Task: estimate the DFT (PBEsol) result for monoclinic KO3Cl (space group P21/m) (+2.25% shear strain between [100] and [010]).
Answer: theoretical smallest direct gap 5.437 eV
In the lab, unstrained KO3Cl (P21/m) shows a band gap of 8.0 eV (reflection and photoemission yield spectra).

Task: estimate the HSE06 hybrid DFT result for an atomically thin sheet of gallium monotelluride (GaTe) (εyy = +3%, other strain components zero, y in-plane and ⊥ shortest lattice vector).
Answer: theoretical smallest direct gap 2.405 eV

Task: estimate the DFT (PBEsol) result for tantalum(V) oxide (Ta₂O₅) (space group Pmmn).
Answer: theoretical smallest direct gap 2.709 eV
When Ta2O5 (Amm2) is measured, the band gap is 4.0 eV (powder, diffuse reflectance).

Q: What does r2SCAN meta-GGA give for BaHfO₂S (space group P4/mmm)?
A: The theoretical smallest direct gap is 2.901 eV.

Q: What does HSE06 hybrid DFT give for CaZnO2 (space group P3m1)?
A: The theoretical smallest direct gap is 3.353 eV.

Task: estimate the B3LYP result for MgGeSi₂O₆ (space group R3) (at the lattice parameters of MgGeTi₂O₆).
Answer: theoretical smallest direct gap 4.255 eV

Q: What does DFT (PBEsol) give for ScGaN2 (space group R-3m)?
A: The theoretical smallest direct gap is 2.849 eV.

Q: What does PBE+D3(BJ) give for Ba₃SrSn₄O₁₂ (space group Pmm2) (+2.4% strain along the [100] axis, no transverse cell relaxation)?
A: The theoretical smallest direct gap is 0.914 eV.

Task: estimate the revPBE result for hafnium titanate (HfTiO₄) (space group I-4m2) (ε_biax = -0.8% in the (001) plane).
Answer: theoretical smallest direct gap 2.504 eV

Q: What does HSE06@PBE give for beta-Sn3N4 (space group P63/m)?
A: The theoretical smallest direct gap is 1.313 eV.
Experiment gives Sn3N4 (γ, spinel, Fd-3m) a band gap of 1.55 eV.

Q: What does r2SCAN+rVV10 give for In2GaAlO6 (space group P-6m2)?
A: The theoretical smallest direct gap is 2.777 eV.

Q: What does HSE06@PBE give for Al₅P₄As (space group I-4)?
A: The theoretical smallest direct gap is 2.669 eV.

Task: estimate the DFT (PBE) result for Te₆O₁₁Br₂ (space group Cmcm).
Answer: theoretical smallest direct gap 2.546 eV

Q: What does HSE06@PBE give for LaYAl₂O₆ (space group R32)?
A: The theoretical smallest direct gap is 6.728 eV.

Task: estimate the GW (G0W0@PBE) result for wurtzite MgO (space group P63mc).
Answer: theoretical smallest direct gap 5.665 eV
When MgO (Fm-3m) is measured, the band gap is 7.8 eV.

Task: estimate the HSE06@PBE result for InGa3Al2N6 (space group Cm) (+1.5% biaxial strain in the (001) plane).
Answer: theoretical smallest direct gap 2.735 eV